Crystal, Symmetry, Case, Theory, Calculated smallest direct gap [eV], expt.
6H-SiC, P63mc, started as P63mc (form 1), GGA-PBEsol, 3.015, "SiC (3C, F-43m): smallest direct gap = 6.0 eV (298 K)"
K3AuO, "Pm-3m, No. 221", under 1.5 GPa pressure, r²SCAN, 0.717, -
AlSb, -, under +3.6% shear between [001] and [110], HSEsol, 2.094, unstrained AlSb (F-43m): smallest direct gap = 2.3 eV (300 K)
TiPdGe, F-43m, at 20 GPa, HSE03, 2.072, -
AlBNP, R3m, -, vdW-DF2, 1.946, -
Al3AsSb2, "P3m1, No. 156", +1.5% [0001] uniaxial strain, WC, 0.361, -
zinc-blende CdSe, -, +1% biaxial strain parallel to (001), GGA-PBE, 0.547, "unstrained CdSe (sphalerite, F-43m): band gap = 1.7 eV (300 K, direct)"
C, "Fd-3m, No. 227", "(001) biaxial strain, ε_∥ = +1.6%, ε_⊥ = 0", GLLB-SC, 6.516, "unstrained C (diamond, Fd-3m): smallest direct gap = 7.3 eV (298 K)"
CdTe, -, +1.5% biaxial strain parallel to (001), GW (G0W0@PBE), 1.272, unstrained CdTe (F-43m): band gap = 1.5 eV (bulk)
GaBAs2, "P-4m2, No. 115", "(001) biaxial strain, ε_∥ = +2.4%, ε_⊥ = 0", DFT-LDA, 0.614, -
RbO3F, "R3m, No. 160", -, HSE06@PBE, 5.004, -
KYO2, R-3m, -, GGA-PBEsol, 4.206, -
KRhO2, "R-3m, No. 166", -, GGA-PBEsol, 1.642, -
wurtzite ZnO, P63mc, +2% biaxial strain in the (0001) plane, HSE, 2.518, unstrained ZnO (P63mc): band gap = 3.2 eV (bulk)
CsO3Br, "R3m, No. 160", -, PBE+D3, 3.852, -
ordered In0.5Ga0.5BN2, "I-4, No. 82", -, PBE0@PBE, 4.731, -
cubic BaF2, -, -, optB88-vdW, 6.604, "smallest direct gap = 11.0 eV (fluorite, single crystal, Γ15-Γ1 interband transition, above exciton peak, reflection spectra)"
GaBP2, P-4m2, -, PBEsol0, 2.089, -
zinc-blende BP, F-43m, at 3 GPa, GGA-PBEsol, 3.400, "BP (F-43m): smallest direct gap = 4.25 eV (film, photo- and electroreflectance)"
ScAlN2, P-4m2, -0.75% biaxial strain in the (100) plane, GLLB-SC, 5.184, -
β-Si3N4, -, initial structure: P63/m, HSE06+D3(BJ), 6.004, "Si3N4 (Fd-3m): band gap = 4.85 eV (powder, soft X-ray emission and absorption)"
zinc-blende ZnS, "F-43m, No. 216", -, AM05, 2.206, "band gap = 3.6 eV (sphalerite, at Γ)"
BaAgSb, "P6_3/mmc, No. 194", fixed BaAgBi cell, B3PW91, 1.109, -
zinc-blende BN, -, +2.4% [110] uniaxial strain, GW (G0W0@PBE), 10.59, "BN (hexagonal layered, P63/mmc): smallest direct gap = 6.36 eV (film, 300 K, photocurrent excitation spectroscopy)"
CsAu, "Pm-3m, No. 221", -1.2% biaxial strain parallel to (110), GGA-PBEsol, 1.202, -
SrGaGeH, P3m1, "+1.5% biaxial strain in the (0001) plane, other dimensions held", HSE06@PBE, 0.842, -
ordered AlP0.5As0.5, "P-4m2, No. 115", +3% biaxial strain parallel to (001), HSEsol, 1.758, -
wurtzite HgS, "P6_3mc, No. 186", -, PBE0, 0.820, "HgS (cinnabar (alpha), P3121): band gap = 2.1 eV (direct)"
tetragonal ZrO2, -, +1% [110] uniaxial strain, GW (G0W0@LDA), 5.782, "ZrO2 (tetragonal, P42/nmc): smallest direct gap = 5.87 eV (film, nanostructure, 5 nm layers in Al2O3 nanolaminate, Al2O3 absorption subtracted, optical transmission and reflection)"
RbYTe2, "R-3m, No. 166", -, r²SCAN, 2.504, -
cubic perovskite CsCdF3, "Pm-3m, No. 221", "(001) biaxial strain, ε_∥ = +2%, ε_⊥ = 0", HSE06@PBE, 6.359, -
Ba2ZnWO6, Fm-3m, -, mBJ, 4.167, -